First-principles data

AlB₇N₆P₂ [Cm, No. 8] (under 1.5 GPa pressure) was studied in PBE+D3(BJ), where its cell parameter a equals 25.65 Å, its lattice constant b equals 2.719 Å, its cell length c equals 4.781 Å, its crystal density equals 2.490 g/cc, its average nearest-neighbor distance equals 1.532 Å and its shortest bond length from Al to its first coordination sphere equals 1.704 Å.
Within PET-OMAD-S (machine-learned potential), wurtzite HgS (cell parameters taken from CdS) is found to have a bulk modulus K of 65 GPa. Measurements on unstrained HgS (cinnabar, P3121) find a bulk modulus of 19.4 GPa (powder, compressibility data).
Ge was studied in HSEsol, where its computed band gap Eg equals 0.19 eV.
Within PBE, Ni₂Au [I4/mmm, No. 139] (ferromagnetic order) is found to have a near-Fermi-level density of states (DOS, window half-width ≈ 0.4 eV) of 1.270 states/eV per atom, a DOS spin polarization near EF of -58.25 % and a largest atomic spin magnetic moment of 0.578 Bohr magnetons.